DFT results

Compound; Symmetry; Case; Method; Remark; Atomic volume [A^3/atom]; measured
NiZnAs; F-43m; -; mBEEF; -; 14; -
SiC2N4; Pn-3m; at 4 GPa; PET-OMAD-S (machine-learned potential); -; 20; -
wurtzite gallium monophosphide; -; at a pressure of 2 GPa; GGA-PBEsol; -; 20; GaP (F-43m) at ambient pressure: volume 20.24 Å³/atom (diffraction)
MgLaCoAl2; P4/mmm; -; SevenNet-l3i5 (machine-learned potential); -; 20; -
L12 VPt3; -; -; r2SCAN+rVV10; -; 15; volume 14.49 Å³/atom (diffraction)
WGe2; I4/mmm; -1% biaxial strain in the (001) plane; OFR2; -; 15; -
Co7In; Fm-3m; -; HSE; doubtful: the cell isn't fully relaxed; 13; -
Li3Tl; Fm-3m; +1% isotropic strain within the (111) plane; r²SCAN; -; 19; unstrained Li3Tl (Fm-3m): volume 18.55 Å³/atom (diffraction)